Computed values

According to r2SCAN, B6Co4Fe3Ni16 (space group F-43m, cubic) has an atomic volume of 9.6 Å3/atom.
At the HSE06 level, NaLi6Pb8Cl24 (space group C2) shows an atomic volume of 28.9 Å3/atom.
According to r2SCAN, AcN3Zr2 (space group P-3m1, trigonal) has an atomic volume of 14.3 Å3/atom.
At the r2SCAN+rVV10 level, CsS3Se (space group C2, monoclinic) shows an atomic volume of 32.4 Å3/atom.
According to HSE06, Se2S (space group C2) has an atomic volume of 33.7 Å3/atom.
According to HSE06, BCa4Ga5Hf2La2O28Si4 (space group C2, monoclinic) has an atomic volume of 12.4 Å3/atom.
At the r2SCAN+rVV10 level, Ag3Li5O12Sn4 (space group C2/m, monoclinic) shows an atomic volume of 11.6 Å3/atom.
At the r2SCAN level, NbNiSn (space group F-43m) shows an atomic volume of 17.8 Å3/atom.
At the rev-vdW-DF2 level, In2SeS (space group P3m1) shows an atomic volume of 32.7 Å3/atom.
According to r2SCAN+rVV10, Bi3C7Cs (space group P-6, hexagonal) has an atomic volume of 23.3 Å3/atom.
According to r2SCAN+rVV10, Na4CuAgBi2 (space group C2/m) has an atomic volume of 25.7 Å3/atom.
At the r2SCAN level, Pt4SbSn3 (space group P63/mmc, hexagonal) shows an atomic volume of 20.4 Å3/atom.
At the r2SCAN level, Ba3RhSb2Sr3 (space group P-62m, hexagonal) shows an atomic volume of 38.0 Å3/atom.
According to r2SCAN+rVV10, As3In5Li2Te4 (space group I-4m2, tetragonal) has an atomic volume of 30.5 Å3/atom.
At the r2SCAN+rVV10 level, BeCd2InLiMgS6 (space group P2/m, monoclinic) shows an atomic volume of 22.1 Å3/atom.
At the r2SCAN level, Hf5N10Sc2Ti2 (space group Cmcm, orthorhombic) shows an atomic volume of 11.1 Å3/atom.
According to HSEsol, reidite (O4SiZr) (space group I41/a, tetragonal) has an atomic volume of 9.6 Å3/atom. As measured, it has a volume of 10.09 Å³/atom (diffraction).
At the r2SCAN level, Sr2ScGaSe5 (space group Cmc21) shows an atomic volume of 26.1 Å3/atom.
At the r2SCANh level, Zn2SiO4 (space group R-3) shows an atomic volume of 12.3 Å3/atom. In experiments on it, the volume is 12.52 Å³/atom (diffraction).
At the r2SCAN level, beta''-alumina-type Al10Na2NiO17 shows an atomic volume of 10.2 Å3/atom.
According to r2SCAN, Na2O6SiU (space group P-1, triclinic) has an atomic volume of 14.2 Å3/atom. When Na2O6SiU (I41/acd) is measured, the volume is 13.52 Å³/atom (diffraction).
According to r2SCAN+U, Ag8F48Mn7Te (space group P1, triclinic) has an atomic volume of 13.2 Å3/atom.
According to r2SCAN+rVV10, ZnGeTe2 (space group P3m1) has an atomic volume of 27.8 Å3/atom.
According to PBEsol, CaY4N4 (space group P2/m) has an atomic volume of 16.4 Å3/atom.
According to r2SCAN, Pt4Al3Ge4 (space group R-3m) has an atomic volume of 17.0 Å3/atom.
According to r2SCAN+U, CoFeO6Si2 (space group P21/c, monoclinic) has an atomic volume of 10.8 Å3/atom.
According to r2SCAN, Co7Fe3 (space group R-3m, rhombohedral) has an atomic volume of 11.2 Å3/atom.
At the r2SCAN level, AsBi3O6 (space group P21/m, monoclinic) shows an atomic volume of 16.7 Å3/atom.
At the r2SCAN+rVV10 level, Cs5Th4Ir12Si8B4 (space group Cmmm) shows an atomic volume of 26.3 Å3/atom.
According to r2SCAN+rVV10, IrPt2RbSe6 (space group C2/m, monoclinic) has an atomic volume of 24.3 Å3/atom.
At the r2SCAN level, Mg9P20PtSi10 (space group I-4, tetragonal) shows an atomic volume of 20.5 Å3/atom.
According to r2SCAN, epsilon-Cu3Sn (space group Pmmn, orthorhombic) has an atomic volume of 14.0 Å3/atom. Measurements on it find a volume of 14.05 Å³/atom (diffraction).